ordered Mg₀.₅Hg₀.₅Se [P3m1], T = 300 K
functional: r2SCAN+rVV10
phonon thermal conductivity: 1.7 W/(m·K)
isotopically pure lattice thermal conductivity: 1.7 W/(m·K)
lattice thermal conductivity κ_L for 100 nm grains: 1.3 W/(m·K)
lattice contribution to the thermal diffusivity: 1.2 mm²/s
constant-volume volumetric heat capacity ρc_v: 1.43 MJ/(m³ K)
specific-heat-weighted anharmonic phonon linewidth in percent of frequency: 7.0

PtIn6Ga2O8 [Fm-3m], at 600 K
functional: r2SCAN
phonon thermal conductivity: 5.3 W/(m·K)
isotopically pure lattice thermal conductivity: 5.3 W/(m·K)
lattice thermal conductivity κ_L for 100 nm grains: 3.2 W/(m·K)
lattice contribution to the thermal diffusivity: 2.0 mm²/s
constant-volume volumetric heat capacity ρc_v: 2.66 MJ/(m³ K)
specific-heat-weighted anharmonic phonon linewidth in percent of frequency: 4.6

scheelite-type samarium orthovanadate, T = 600 K
functional: r2SCAN
lattice thermal conductivity (κ_l) along [100]: 3.8 W/(m·K)
lattice thermal conductivity along [010]: 3.8 W/(m·K)
lattice thermal conductivity along the c axis: 3.1 W/(m·K)

double perovskite OsSm₂LiO₆, T = 600 K
functional: r2SCAN
lattice thermal conductivity (κ_l) along [100]: 1.9 W/(m·K)
lattice thermal conductivity along [010]: 1.9 W/(m·K)
lattice thermal conductivity along the c axis: 2.0 W/(m·K)

lanthanum aluminum oxide (LaAlO₃) [Imma], T = 300 K
functional: r2SCAN
phonon thermal conductivity: 10 W/(m·K)
isotopically pure lattice thermal conductivity: 10 W/(m·K)
lattice thermal conductivity κ_L for 100 nm grains: 8.6 W/(m·K)
lattice contribution to the thermal diffusivity: 3.6 mm²/s
constant-volume volumetric heat capacity ρc_v: 2.85 MJ/(m³ K)
specific-heat-weighted anharmonic phonon linewidth in percent of frequency: 2.1
lab value: LaAlO3 (R-3c): thermal conductivity = 11.5 W/(m K) (295 K, dc heated bar)

IrTaO₄ (iridium tantalum oxide) [I4₁md], T = 600 K
functional: r2SCAN
lattice thermal conductivity (κ_l) along [100]: 6.8 W/(m·K)
lattice thermal conductivity along [010]: 6.8 W/(m·K)
lattice thermal conductivity along the c axis: 5.8 W/(m·K)

Sr3YFeO6 [R-3c], at 300 K
functional: r2SCAN+U
lattice thermal conductivity (κ_l) along [100]: 4.2 W/(m·K)
lattice thermal conductivity along [010]: 4.2 W/(m·K)
lattice thermal conductivity along the c axis: 7.7 W/(m·K)

Ca4SbNTe [Cmcm], at 600 K
functional: r2SCAN+rVV10
phonon thermal conductivity: 2.0 W/(m·K)
isotopically pure lattice thermal conductivity: 2.0 W/(m·K)
lattice thermal conductivity κ_L for 100 nm grains: 1.5 W/(m·K)
lattice contribution to the thermal diffusivity: 1.3 mm²/s
constant-volume volumetric heat capacity ρc_v: 1.57 MJ/(m³ K)
specific-heat-weighted anharmonic phonon linewidth in percent of frequency: 4.7

Sr₈Fe₂Ru₂O₁₃ (strontium iron ruthenium oxide) [C2/m], T = 300 K
functional: r2SCAN+U
lattice thermal conductivity (κ_l) along [100]: 3.5 W/(m·K)
lattice thermal conductivity along [010]: 3.9 W/(m·K)
lattice thermal conductivity along the c axis: 3.9 W/(m·K)

CaB₂C₂ [I4/mcm], T = 600 K
functional: r2SCAN
lattice thermal conductivity (κ_l) along [100]: 26 W/(m·K)
lattice thermal conductivity along [010]: 26 W/(m·K)
lattice thermal conductivity along the c axis: 6.6 W/(m·K)

IrAsSe [Pca2₁], T = 300 K
functional: r2SCAN
phonon thermal conductivity: 23 W/(m·K)
isotopically pure lattice thermal conductivity: 24 W/(m·K)
lattice thermal conductivity κ_L for 100 nm grains: 11 W/(m·K)
lattice contribution to the thermal diffusivity: 11 mm²/s
constant-volume volumetric heat capacity ρc_v: 2.15 MJ/(m³ K)
specific-heat-weighted anharmonic phonon linewidth in percent of frequency: 0.20

Cu₂SrGeS₄ [P3₂21], T = 300 K
functional: r2SCAN
lattice thermal conductivity (κ_l) along [100]: 1.8 W/(m·K)
lattice thermal conductivity along [010]: 1.8 W/(m·K)
lattice thermal conductivity along the c axis: 1.7 W/(m·K)

delafossite silver aluminium oxide [R3̄m], T = 300 K
functional: r2SCAN
lattice thermal conductivity (κ_l) along [100]: 46 W/(m·K)
lattice thermal conductivity along [010]: 46 W/(m·K)
lattice thermal conductivity along the c axis: 38 W/(m·K)

NbV3O8 [Cm], at 300 K
functional: r2SCAN+U
lattice thermal conductivity (κ_l) along [100]: 5.2 W/(m·K)
lattice thermal conductivity along [010]: 8.6 W/(m·K)
lattice thermal conductivity along the c axis: 5.4 W/(m·K)

SrMn₂P₂O₈ [R3̄], T = 300 K
functional: r2SCAN+U
lattice thermal conductivity (κ_l) along [100]: 1.6 W/(m·K)
lattice thermal conductivity along [010]: 1.6 W/(m·K)
lattice thermal conductivity along the c axis: 1.3 W/(m·K)

GaCsS₂-mC16 [C2/c], T = 300 K
functional: r2SCAN+rVV10
phonon thermal conductivity: 1.7 W/(m·K)
isotopically pure lattice thermal conductivity: 1.8 W/(m·K)
lattice thermal conductivity κ_L for 100 nm grains: 1.5 W/(m·K)
lattice contribution to the thermal diffusivity: 1.4 mm²/s
constant-volume volumetric heat capacity ρc_v: 1.27 MJ/(m³ K)
specific-heat-weighted anharmonic phonon linewidth in percent of frequency: 3.5